First-principles data

Crystal, Symmetry, Case, Theory, Calculated Eg [eV], observed
PtGe2Te3, Immm, -, vdW-DF-cx, 0.0, -
ordered Hf0.6Zr0.4S2, P-3m1, -, PBE+D3(BJ), 0.7, -
OsAgS3, R3c, -2% (0001) biaxial strain, DFT-PBE, 0.0, -
K3MoF6, Fm-3m, -, HSE06@PBE, 3.1, -
WMoO4, P-421m, on the lattice of WHfO4, rVV10+U, 0.0, -
NaMoSO, R3m, -1% (0001) biaxial strain, DFT (r2SCAN), 0.0, -
HfTiN, Cmmm, -, DFT (LDA), 0.0, -
BN, P-6m2, +3% (0001) biaxial strain, LDA (VWN), 4.0, unstrained BN (P-6m2): optical gap 6.04 eV (deep-UV cryogenic micro-photoluminescence of the exciton)
Ni2CuSn, P3m1, "-4.5% biaxial strain in the (0001) plane, other dimensions held", DFT-PBE, 0.0, -
In2Al2NAs3, Pm, -1.2% uniaxial strain along [100], DFT (LDA), 0.0, -
Sr2HfRuO6, P4/mmm, at 5 gigapascals, DFT-PBE, 0.0, -
TiCo6Ge3Si3, P3m1, -, DFT-PBE, 0.0, -
cubic PbHfO3, -, -, DFT (LDA), 2.4, "PbHfO3 (perovskite, Pbam): band gap 3.4 eV (optical measurement)"
V6BC3, Amm2, on the lattice of Nb6BC3, BLYP, 0.0, -
LaBi2AlO6, Pmn21, -, hybrid DFT (HSE06), 3.1, -
ordered Hg0.25Mg0.75S0.5Se0.5, P3m1, -, hybrid DFT (HSE06), 2.2, -
CaNb2O6, Fm-3m, -, DFT-PBE, 1.5, -
In2GaP3, Imm2, -, WC, 0.9, -
L12 MnNi3, Pm-3m, +1% (111) biaxial strain, DFT-PBEsol, 0.0, "unstrained MnNi3 (ordered fcc, Pm-3m): band gap 0 eV (metallic, no gap)"
PbCdSSe, P3m1, -, SCAN, 0.8, -
Cd2PI, P3m1, -0.8% (0001) biaxial strain, hybrid DFT (HSE06), 0.7, -
Zr2Ti2NbN5, C2/m, -2% (001) biaxial strain, SCAN, 0.0, -
ScInSn, F-43m, keeping the ScAuSn lattice, LDA (VWN), 0.0, -
cubic LaAlO3, -, -1.5% (001) biaxial strain, HSE06@PBE, 4.9, unstrained LaAlO3 (amorphous): band gap 5.6 eV